With MS-PBEl, we obtain for Ti4FeRh intermetallic (P4/mmm, No. 123) (-0.5% uniaxial strain parallel to [110]) a D(E) averaged from about 0.2 eV below to about 0.2 eV above EF of 0.776 states/eV per atom, a strain energy of 0.383 meV per atom and a σ_uniaxial (tensile > 0) of -1.030 GPa. With r²SCAN+rVV10, we obtain for NiAgPt5 intermetallic (R3m, No. 160) a D(E) averaged from about 0.2 eV below to about 0.2 eV above EF of 1.067 states/eV per atom, an electron spin polarization in an energy window around EF of -5.85 % and a largest on-site spin moment of 0.992 Bohr magnetons. With PBEsol, we obtain for Mn2Fe2Pd3 (Imm2) (+6.75% shear strain between [100] and [010]) (remark: doubtful) a D(E) averaged from about 0.2 eV below to about 0.2 eV above EF of 0.957 states/eV per atom, an electron spin polarization in an energy window around EF of 7.45 %, a largest on-site spin moment of 2.495 Bohr magnetons, a strain energy of 20.52 meV per atom and a τ of 7.698 GPa. Calculations on LuInAl2O6 (P4/mmm) (on the lattice of LuBiAl2O6) with TM yield a D(E) averaged from about 0.2 eV below to about 0.2 eV above EF of 0.107 states/eV per atom. Calculations on WZnAl2 intermetallic (I-4m2, No. 119) with PBEsol yield a D(E) averaged from about 0.2 eV below to about 0.2 eV above EF of 0.142 states/eV per atom, a shear modulus (VRH average) of 109.9 GPa, a modulus of elasticity (Hill average) of 268.0 GPa, an elastic constant C11 of 274.1 GPa, an elastic constant C12 of 136.2 GPa and an elastic constant C13 of 76.10 GPa. With PBEsol, we obtain for Ti5Ir3Ga2 intermetallic (P3m1, No. 156) a D(E) averaged from about 0.2 eV below to about 0.2 eV above EF of 1.050 states/eV per atom. Calculations on a 2D slab of NbPtSe2Te2 with optB86b-vdW yield a D(E) averaged from about 0.2 eV below to about 0.2 eV above EF of 0.608 states/eV per atom. Calculations on Fe7Ni3 (C2/m) (+2% uniaxial strain along [001]) with HSE06 yield a D(E) averaged from about 0.2 eV below to about 0.2 eV above EF of 0.317 states/eV per atom, an electron spin polarization in an energy window around EF of -36.47 % and a largest on-site spin moment of 3.191 Bohr magnetons. With WC, we obtain for bismuth nickel oxide (Imma, No. 74) a D(E) averaged from about 0.2 eV below to about 0.2 eV above EF of 0.399 states/eV per atom, an electron spin polarization in an energy window around EF of -8.65 % and a largest on-site spin moment of 0.395 Bohr magnetons. Experiment gives BiNiO3 (P-1) an ordered moment of 1.76 μB (for Ni, 5 K, neutron powder diffraction). With r²SCAN+rVV10, we obtain for Ti5Ni4Pt intermetallic (P4/mmm, No. 123) a D(E) averaged from about 0.2 eV below to about 0.2 eV above EF of 1.166 states/eV per atom. Calculations on MnRh5Cu2 intermetallic (I4/mmm, No. 139) (+1.6% biaxial strain parallel to (100)) with HSEsol yield a D(E) averaged from about 0.2 eV below to about 0.2 eV above EF of 0.667 states/eV per atom, an electron spin polarization in an energy window around EF of 29.50 % and a largest on-site spin moment of 4.201 Bohr magnetons. With LDA, we obtain for Fe2CoNi intermetallic (P4/mmm, No. 123) (-4.5% biaxial strain parallel to (110)) a D(E) averaged from about 0.2 eV below to about 0.2 eV above EF of 1.003 states/eV per atom, a ⟨vF⟩ of 2.686 10⁵ m/s, an electron spin polarization in an energy window around EF of -72.81 % and a largest on-site spin moment of 2.715 Bohr magnetons. Calculations on Mn7Ge (manganese germanide) (Fm-3m, No. 225) with r²SCAN yield a D(E) averaged from about 0.2 eV below to about 0.2 eV above EF of 0.974 states/eV per atom, an electron spin polarization in an energy window around EF of -61.70 %, a shear modulus (VRH average) of 34.68 GPa, a modulus of elasticity (Hill average) of 81.00 GPa, an elastic constant C11 of 55.65 GPa and an elastic constant C12 of 33.13 GPa. Calculations on AgAl2Se4 (silver aluminum selenide) (P-42m, No. 111) with rMS-RPBEl yield a D(E) averaged from about 0.2 eV below to about 0.2 eV above EF of 0.543 states/eV per atom. With PBEsol, we obtain for LaNi2AsN (Cmcm, No. 63) ([001]–[010] shear strain: +4.5%) a D(E) averaged from about 0.2 eV below to about 0.2 eV above EF of 0.701 states/eV per atom, a strain energy of 6.798 meV per atom and a τ of 3.379 GPa. Calculations on TaPd7 intermetallic (I4/mmm, No. 139) (+1.5% biaxial strain parallel to (110)) with r²SCAN yield a D(E) averaged from about 0.2 eV below to about 0.2 eV above EF of 0.414 states/eV per atom, a strain energy of 7.199 meV per atom and an average in-plane stress (tensile positive) of 4.920 GPa. Calculations on CrAg3 (I4/mmm) with mBEEF yield a D(E) averaged from about 0.2 eV below to about 0.2 eV above EF of 0.333 states/eV per atom, an electron spin polarization in an energy window around EF of 7.36 % and a largest on-site spin moment of 4.072 Bohr magnetons. Calculations on PdAuSn6 (R-3) with LDA yield a D(E) averaged from about 0.2 eV below to about 0.2 eV above EF of 0.441 states/eV per atom. Calculations on L12 PtCu3 (-1% biaxial strain parallel to (110)) with PBEsol yield a D(E) averaged from about 0.2 eV below to about 0.2 eV above EF of 0.483 states/eV per atom, a strain energy of 2.261 meV per atom and an average in-plane stress (tensile positive) of -3.054 GPa. With rSCAN, we obtain for NiAs-type TiTe (P63/mmc) (at 3 GPa) a D(E) averaged from about 0.2 eV below to about 0.2 eV above EF of 0.646 states/eV per atom and a ⟨vF⟩ of 2.165 10⁵ m/s. Calculations on Hf6NiBi2 intermetallic (P-62m, No. 189) with PBEsol yield a D(E) averaged from about 0.2 eV below to about 0.2 eV above EF of 0.600 states/eV per atom. Calculations on Nb2CSb MAX phase with PBEsol yield a D(E) averaged from about 0.2 eV below to about 0.2 eV above EF of 0.559 states/eV per atom, a shear modulus (VRH average) of 81.21 GPa, a modulus of elasticity (Hill average) of 213.2 GPa, an elastic constant C11 of 267.3 GPa, an elastic constant C12 of 132.2 GPa and an elastic constant C13 of 157.1 GPa. Calculations on MoPd intermetallic (R-3m, No. 166) with WC yield a D(E) averaged from about 0.2 eV below to about 0.2 eV above EF of 1.061 states/eV per atom and a ⟨vF⟩ of 5.281 10⁵ m/s. Calculations on Ba2TiSnS6 (barium titanium tin sulfide) (P4mm, No. 99) (-2.4% (001) biaxial strain, out-of-plane dimension fixed) with LDA (remark: doubtful: it relaxed to a cell whose proportions differ from the given one's by over 8%) yield a D(E) averaged from about 0.2 eV below to about 0.2 eV above EF of 0.260 states/eV per atom, a strain energy of 14.39 meV per atom and an average in-plane stress (tensile positive) of -4.422 GPa. With N12, we obtain for Ti3VC2N2 (R-3m, No. 166) (lattice parameters set to Ti3TaC2N2 values) a D(E) averaged from about 0.2 eV below to about 0.2 eV above EF of 0.452 states/eV per atom. With r²SCAN+rVV10, we obtain for ScPt7 intermetallic (Fm-3m, No. 225) (remark: doubtful) a D(E) averaged from about 0.2 eV below to about 0.2 eV above EF of 0.952 states/eV per atom. With PBEsol+SOC, we obtain for Ti3CoPt2Si3 (P3m1) (+2% biaxial strain in the (0001) plane) a D(E) averaged from about 0.2 eV below to about 0.2 eV above EF of 0.649 states/eV per atom. Calculations on AuCuZn4 intermetallic (C2/m, No. 12) with r²SCAN+SOC yield a D(E) averaged from about 0.2 eV below to about 0.2 eV above EF of 0.199 states/eV per atom. Calculations on Hf2Co3Ni4 intermetallic (C2/m, No. 12) (-1.6% biaxial strain parallel to (010)) with PBEsol yield a D(E) averaged from about 0.2 eV below to about 0.2 eV above EF of 0.919 states/eV per atom, an electron spin polarization in an energy window around EF of -20.97 %, a largest on-site spin moment of 0.890 Bohr magnetons, a strain energy of 7.101 meV per atom and an average in-plane stress (tensile positive) of -5.810 GPa. With HSE06, we obtain for MgLa3N (magnesium lanthanum nitride) (Pmmm, No. 47) (-2% biaxial strain parallel to (010)) a D(E) averaged from about 0.2 eV below to about 0.2 eV above EF of 0.831 states/eV per atom, a strain energy of 5.121 meV per atom and an average in-plane stress (tensile positive) of -1.407 GPa. With r²SCAN+SOC, we obtain for Ba2IrO6 (Fm-3m) a D(E) averaged from about 0.2 eV below to about 0.2 eV above EF of 0.609 states/eV per atom. With PBEsol, we obtain for In2AlAs2Sb (P-3m1, No. 164) a D(E) averaged from about 0.2 eV below to about 0.2 eV above EF of 0.459 states/eV per atom.